sodium metaborate (NaBO2) (space group P21/c, No. 14) | GGA-PBEsol | ΔH_f: -2.28 eV per atom; vs experimental value: NaBO2 (R-3c): formation enthalpy -975.7 kJ/mol (298 K)
TaWS2Se2 (space group P-6m2, No. 187), neutral Se monovacancy (VSe), 24-atom host supercell | PBE+D3(BJ) (remark: doubtful) | DOS within ~0.4 eV of E_F: 0.419 states/eV per atom
Ag2PdP2O7 (space group C2/c, No. 15), F on the O site (FO) (site 2 of 4), 1 out of 14 | GGA-PBE (remark: doubtful) | energy of substitution: 1.29 eV
Tl3Br2I (space group P-6m2, No. 187), (11-20) slab, thickness t = 4.5 Å | GGA-PBEsol | calculated minimum direct energy gap: 2.846 eV
C15 TaV2, neutral vanadium monovacancy (v_V), 24-atom host supercell | GGA-PBE (remark: doubtful: the average over energy may be far from the value at the Fermi level itself, and can even change the other way) | DOS within ~0.4 eV of E_F: 1.104 states/eV per atom
Cd3Mg2ZnTe6 (space group P31m, No. 157) | GGA-PBEsol | compression modulus: 40 GPa
anti-rutile dititanium nitride, (001) slab, thickness t = 9.1 Å | GGA-PBEsol | DOS within ~0.2 eV of E_F: 0.869 states/eV per atom
TiCrC2 (space group R-3m, No. 166) | GGA-PBEsol | DOS within ~0.4 eV of E_F: 0.557 states/eV per atom
Sn3GeO8 (space group Cmmm, No. 65), neutral Ge antisite on the Sn site (GeSn) (site 1 of 2), 48-atom host supercell | GGA-PBEsol | mean outward displacement of first-shell atoms from the defect site: -0.117 Å | largest displacement of a host atom: 0.122 Å
InGaO3 (space group Cm, No. 8) | PBE0 | calculated largest gap near E_F: 3.802 eV | calculated gap between the highest occupied and lowest unoccupied levels: 3.802 eV; vs experimental value: InGaO3 (β-Ga2O3 type, C2/m): band gap 3.3 eV (approximate)
TaNb2C3 (space group P-3m1, No. 164), Sb on the Nb site (SbNb), 1 out of 8 | GGA-PBEsol | energy of substitution: 5.98 eV
CsRbH2 (space group R-3m, No. 166), (11-20) slab, thickness t = 11.0 Å | GGA-PBE | surface energy: 0.22 J/m^2
B3 beryllium sulphide, (110) slab, thickness t = 10.3 Å | r²SCAN | CBM depth below vacuum: 3.33 eV
graphite (carbon) (space group P63/mmc, No. 194), two-dimensional crystal, 1L | r2SCAN+rVV10 (remark: doubtful) | work function Φ: 4.28 eV; vs experimental value: C (graphene, P63/mmc): work function 4.6 eV (monolayer)
zinc-blende aluminium phosphide (space group F-43m, No. 216) | DFT-LDA | aggregate compressional wave velocity V_P: 7.990 km s⁻¹ | speed of sound (shear waves, polycrystal): 4.440 km s⁻¹ | Debye temperature from elastic constants: 540.9 K; vs experimental value: Debye temperature 687 K (300 K)
PdPt3Hg2Te6 (space group P-3m1, No. 164) | PET-OMat-S (machine-learned potential) | second-order elastic constant C44: 18.69 GPa | frequency of the highest optical mode at Γ in the computed cell: 182.6 cm⁻¹ | energy of mixing ΔE_mix (reference states: Pt2HgTe3 and Pd2HgTe3, both in space group P-3m1): -0.672 meV per atom | ν_H: 0.334 | aggregate compressional wave velocity V_P: 2.781 km s⁻¹ | speed of sound (shear waves, polycrystal): 1.389 km s⁻¹
Al2NP (space group R3m, No. 160), (11-20) slab, thickness t = 6.9 Å | GGA-PBEsol | calculated band-gap energy: 1.32 eV
Al4Zr2C5 (space group R-3m, No. 166), Cd on the Al site (CdAl) (site 2 of 2), with 8.33% cadmium | AM05 | DOS within ~0.4 eV of E_F: 0.194 states/eV per atom
Li3SrGaTe4 (space group P-43m, No. 215), neutral Te monovacancy (VTe), 36-atom host supercell | HSE06+D3(BJ) (remark: doubtful) | calculated largest gap near E_F: 1.349 eV
PdNiGe (space group P4/nmm, No. 129), (100) slab, thickness t = 9.1 Å | rev-vdW-DF2 | work function Φ: 4.89 eV
BaTaO3 (space group Pm-3m, No. 221), Nb on the Ta site (NbTa), with 25% niobium | PBEsol+SOC | DOS within ~0.4 eV of E_F: 0.245 states/eV per atom
WTiMo2S8 (space group P-6m2, No. 187), neutral Ar interstitial defect (Ar_i), 36-atom host supercell | r2SCAN+D3(BJ) | DOS within ~0.4 eV of E_F: 0.157 states/eV per atom
MoSi2C3 (space group Imm2) | GGA-PBE (remark: doubtful: it includes the strain energy of another functional's geometry) | ΔH_f: 0.22 eV per atom
Ga2InBAs4 (space group Pm, No. 6) | GGA-PBEsol | a: 6.521 Å | b lattice parameter: 3.886 Å | length of lattice vector c: 6.813 Å
ZrTiS4 (space group P-3m1, No. 164), neutral S monovacancy (VS) (next to 3 Zr), 24-atom host supercell | DFT-LDA | calculated gap between the highest occupied and lowest unoccupied levels: 0.000 eV
MgAl15P16 (space group I-43m, No. 217) | PBE+D3(BJ) | calculated largest gap near E_F: 1.620 eV | calculated gap between the highest occupied and lowest unoccupied levels: 0.000 eV
Ge3SiO8 (space group C2/m, No. 12), neutral Ge monovacancy (VGe) (site 1 of 2), 48-atom supercell, elemental reference states | GGA-PBEsol | formation energy E_f: 11.47 eV
WMo3 (space group R-3m), (0001) surface, 5.5 Å film | GGA-PBE | work function Φ: 4.05 eV
Cd2HgZnTe4 (space group P3m1, No. 156), As on the Te site (AsTe) (next to 3 Hg and 1 Zn), 1 out of 16 | r²SCAN | energy of substitution: 1.00 eV
Cu6In3ScGa2O12 (space group P-31m, No. 162) | HSE (remark: doubtful: it includes the strain energy of another functional's geometry) | energy of mixing ΔE_mix (reference states: Cu2InGaO4 and Cu2InScO4, both in space group P-3m1): 5.039 meV per atom
rutile (titania), (100) slab, thickness t = 11.6 Å | GGA-PBE | CBM depth below vacuum: 5.58 eV; vs experimental value: TiO2 (rutile, P42/mnm): electron affinity 4 eV
In3GaSe3S (space group Cm, No. 8) | r2SCAN+D3(BJ) | ΔH_f: -0.66 eV per atom